DFT results

formula  space group  system  method  remark  result  measured
groutite (HMnO₂)  -  -  r²SCAN  doubtful: the cell's symmetry or starting geometry may have kept it from a lower structure  calculated lowest direct bandgap 0.331 eV  -
galena (PbS)  -  initial structure: rock salt  r²SCAN  -  bulk elastic modulus 61 GPa  bulk modulus 59.3 GPa (galena)
In₄GaAs₂Sb₃  R3m  under biaxial strain of +3% in the (001) plane  PET-OMat-S (machine-learned potential)  -  elastic strain energy 15.40 meV per atom; average in-plane stress (tensile positive) 2.385 GPa  -
TiGe  F-43m  -  PET-OMat-S (machine-learned potential)  -  atomic volume 25.0 Å3/atom  -
LaMn₂Ge₂  I4/mmm  magnetic ordering: ferromagnetic  revPBE  -  magnetization M 0.77 Bohr magnetons per atom  LaMn2Ge2 (I4/mmm): saturation moment per atom 0.62 μB (single crystal, 0 K, magnetization)
Y₂GeSiO₇  Cm  -  GGA-PBEsol  -  conduction-band effective mass 0.48 mₑ  -
Ca2NiAl3O8  P21  -  r²SCAN  -  largest local spin magnetic moment μ_spin 1.960 μ_B  -
EuTl₁₆Al₁₂  I-43m  -  PBE+U  -  largest local spin magnetic moment μ_spin 6.750 μ_B  -
Cd₄S₃Te  P3m1  -  GGA-PBEsol  -  cell parameter a 4.235 Å; lattice constant c 13.88 Å; density 5.186 g cm⁻³; average nearest-neighbor distance 2.557 Å; shortest Cd–neighbor distance in the first coordination shell 2.509 Å; distance from Cd to its farthest first-shell neighbor 2.808 Å  -
fluorite-type LuH2  Fm-3m  -  GGA-PBEsol  -  atomic volume 10.2 Å3/atom  volume 10.62 Å³/atom (diffraction)
Hf2Se3S3  -  sheet  MACE-MPA-0 (machine-learned potential)  doubtful; without LO-TO splitting  highest Γ-point phonon frequency 482 cm-1  -
Ge₄SeS₃  Pm  -  GW (G0W0@PBE)  -  calculated lowest direct bandgap 1.505 eV  -
Ti₂C  Fd-3m  -  GGA-PBEsol  -  atomic volume 13.0 Å3/atom  -
InGa₅As₅Sb  P3m1  biaxially strained by +2.4% in the (0001) plane, cell otherwise fixed  r²SCAN  -  average nearest-neighbor distance 2.516 Å; shortest In–neighbor distance in the first coordination shell 2.614 Å; distance from In to its farthest first-shell neighbor 2.669 Å  -
cubic HfO₂  Fm-3m  -  BLYP  doubtful  conduction-band effective mass 0.90 mₑ  -
Cd₃Mn₂Te₅  R-3m  -  GGA-PBEsol  not the ground state  DOS near E_F (about ±0.2 eV) 0.415 states/eV per atom; spin polarization P close to the Fermi level 9.60 %; largest local spin magnetic moment μ_spin 4.078 μ_B  -
WMo3S4Se4  P3m1  +2.4% biaxial strain in the (0001) plane, other dimensions held  GFN1-xTB (tight binding)  doubtful: it relaxed to a cell whose proportions differ from the given one's by over 8%  elastic strain energy 11.82 meV per atom; average in-plane stress (tensile positive) 4.072 GPa  -
gamma-InSe  R3m  -3% uniaxial strain along [0001]  LDA  -  elastic strain energy 3.433 meV per atom; stress along the uniaxial loading direction (positive for tension) -1.191 GPa  -
Co₂WMoO₈  P2  -  GGA-PBE  -  magnetization M 0.50 Bohr magnetons per atom  -
Sc₂Ge₃Te₆  R3m  -  LDA  -  atomic volume 26.8 Å3/atom  -
WS2  -  sheet, +2% biaxial strain in its plane  GGA-PBE  -  EA 4.22 eV  -
Sb₂Se₂Te  R-3m  -  LDA  -  atomic volume 27.3 Å3/atom  Sb2Se2Te (R3m): volume 28.79 Å³/atom (diffraction)
Co₃Ni₃Sb₂  P4mm  +1% axial strain along [100] at fixed cross-section  GGA-PBEsol  -  magnetization M 0.15 Bohr magnetons per atom  -
In6P3As2Sb  P-4m2  -  SevenNet-l3i5 (machine-learned potential)  -  Hill shear modulus 24.34 GPa; E_VRH 62.47 GPa; stiffness matrix element C11 81.25 GPa; stiffness matrix element C12 24.64 GPa; stiffness matrix element C13 35.82 GPa; stiffness matrix element C33 77.10 GPa  -
NbWAl₆  P4/mmm  external pressure of 4 GPa  GGA-PBEsol  -  DOS near E_F (about ±0.2 eV) 0.439 states/eV per atom  -
In₂GaP₃  Imm2  -  HSE06@PBE  -  calculated bandgap 1.63 eV  -
NbPtSe₄  P2/m  external pressure of 2 GPa  GFN1-xTB (tight binding)  -  DOS near E_F (about ±0.2 eV) 1.069 states/eV per atom  -
La₂RuAlO₆  I4/m  ε_[001] = +1.2%, uniaxial  GGA-PBE  -  DOS near E_F (about ±0.2 eV) 0.459 states/eV per atom; spin polarization P close to the Fermi level -92.93 %; largest local spin magnetic moment μ_spin 0.561 μ_B; elastic strain energy 1.164 meV per atom; stress along the uniaxial loading direction (positive for tension) 2.585 GPa  -
TiTa  Cmmm  +2.4% axial strain along [100] at fixed cross-section  GGA-PBE  without LO-TO splitting  highest Γ-point phonon frequency 172 cm-1  -
Y3Sc2InN6  Cm  +2% biaxial strain in the (001) plane, other dimensions held  GGA-PBEsol  -  average nearest-neighbor distance 2.310 Å; shortest In–neighbor distance in the first coordination shell 2.302 Å; distance from In to its farthest first-shell neighbor 2.582 Å  -
I2O5  P21/c  +3% biaxial strain in the (010) plane  vdW-DF-C09  -  m_h* (harmonic average over directions) 4.870 mₑ  -
ScGa₃O₆  P-3m1  -  MACE-MPA-0 (machine-learned potential)  -  stiffness matrix element C44 97.40 GPa; Poisson's ratio (Voigt–Reuss–Hill average) 0.310; isotropic aggregate V_P 7.202 km s⁻¹; isotropic aggregate V_S 3.779 km s⁻¹; Debye temperature derived from elastic moduli 565.9 K  -